Computed values

[DFT-r2SCAN] CoNi₃Cu₄ (P4mm): cell length a = 3.522 Å, unit cell dimension c = 7.119 Å, crystal density = 9.201 g/cm³, mean NN distance = 2.459 Å
[DFT-r2SCAN] InAlO3 (R3c): cell length a = 5.141 Å, unit cell dimension c = 13.33 Å, crystal density = 6.196 g/cm³, mean NN distance = 1.929 Å, shortest In nearest-neighbour distance = 2.103 Å, longest In bond length in the first coordination shell = 2.276 Å
[DFT-PBEsol] CrNi₆Sn (P4/mmm), -1% [001] uniaxial strain: cell length a = 3.603 Å, unit cell dimension c = 7.083 Å, crystal density = 9.441 g/cm³, mean NN distance = 2.468 Å, shortest Ni nearest-neighbour distance = 2.441 Å, longest Ni bond length in the first coordination shell = 2.615 Å
[rVV10] AuGaBrI3 (P1): cell length a = 5.860 Å, b lattice parameter = 6.388 Å, unit cell dimension c = 7.195 Å, crystal density = 5.492 g/cm³, mean NN distance = 2.563 Å
[DFT-r2SCAN] ordered Cd₀.₅Zn₀.₅O (P3m1): cell length a = 3.394 Å, unit cell dimension c = 16.91 Å, crystal density = 6.194 g/cm³, mean NN distance = 2.036 Å, shortest Zn nearest-neighbour distance = 1.943 Å, longest Zn bond length in the first coordination shell = 2.040 Å
[DFT-r2SCAN] Ta₅Nb₄ (I4/mmm), -1.5% [001] uniaxial strain: cell length a = 9.968 Å, unit cell dimension c = 3.255 Å, crystal density = 13.11 g/cm³, mean NN distance = 2.845 Å, shortest Nb nearest-neighbour distance = 2.828 Å, longest Nb bond length in the first coordination shell = 2.873 Å
[DFT-r2SCAN] Sc4SbTeSeS (P2/m): cell length a = 6.863 Å, b lattice parameter = 3.928 Å, unit cell dimension c = 6.928 Å, crystal density = 5.081 g/cm³, mean NN distance = 2.706 Å, conventional unit cell angle β = 109.0 °
[DFT-PBEsol] CoPt₂Cu₃ (Pmmm), ε_biax = +0.5% in the (001) plane: cell length a = 2.690 Å, b lattice parameter = 3.580 Å, unit cell dimension c = 7.876 Å, crystal density = 14.01 g/cm³, mean NN distance = 2.552 Å, shortest Cu nearest-neighbour distance = 2.482 Å
[DFT-r2SCAN] epsilon-Au₃In, ε_biax = +2.25% in the (001) plane: cell length a = 4.803 Å, b lattice parameter = 6.160 Å, unit cell dimension c = 5.038 Å, crystal density = 15.72 g/cm³, mean NN distance = 2.925 Å, shortest In nearest-neighbour distance = 2.923 Å [experiment: Au3In (Pmmn): a = 4.746, b = 5.864, c = 5.168 Å (X-ray diffraction, on the paper's own axes)]
[DFT-r2SCAN] Ba₂CaTaO₆ (C2/m), ε_biax = -0.5% in the (001) plane: cell length a = 10.36 Å, b lattice parameter = 5.974 Å, unit cell dimension c = 6.060 Å, crystal density = 6.399 g/cm³, mean NN distance = 2.169 Å, shortest Ta nearest-neighbour distance = 1.988 Å
[DFT-r2SCAN] ordered CuGa₀.₅Al₀.₅O₂ (P-3m1): cell length a = 2.908 Å, unit cell dimension c = 11.40 Å, crystal density = 5.724 g/cm³, mean NN distance = 1.883 Å, shortest Ga nearest-neighbour distance = 1.972 Å, longest Ga bond length in the first coordination shell = 1.972 Å
[DFT-r2SCAN] ZrPt₇ (Fm-3m): cell length a = 7.975 Å, crystal density = 19.08 g/cm³, mean NN distance = 2.820 Å, shortest Pt nearest-neighbour distance = 2.820 Å, longest Pt bond length in the first coordination shell = 2.820 Å
[DFT-HSE06] ordered BaI₁.₅Br₀.₅ (P-3m1): cell length a = 5.905 Å, unit cell dimension c = 8.098 Å, crystal density = 4.993 g/cm³, mean NN distance = 3.587 Å
[DFT-r2SCAN] Nb₅W₄ (I4/mmm): cell length a = 9.731 Å, unit cell dimension c = 3.225 Å, crystal density = 13.05 g/cm³, mean NN distance = 2.773 Å, shortest Nb nearest-neighbour distance = 2.776 Å, longest Nb bond length in the first coordination shell = 3.342 Å
[DFT-PBEsol] Fe₂Pt (P-3m1), P = 20 GPa: cell length a = 4.066 Å, unit cell dimension c = 5.000 Å, crystal density = 14.23 g/cm³, mean NN distance = 2.453 Å, shortest Fe nearest-neighbour distance = 2.444 Å, longest Fe bond length in the first coordination shell = 2.932 Å
[DFT-HSE06] germanium oxide (C2/m), +0.5% [001] uniaxial strain: cell length a = 11.11 Å, b lattice parameter = 15.59 Å, unit cell dimension c = 9.433 Å, crystal density = 2.645 g/cm³, mean NN distance = 1.728 Å, shortest O nearest-neighbour distance = 1.717 Å [experiment: unstrained GeO2 (tetragonal, P42/mnm): density = 6.239 g/cm³ (298 K)]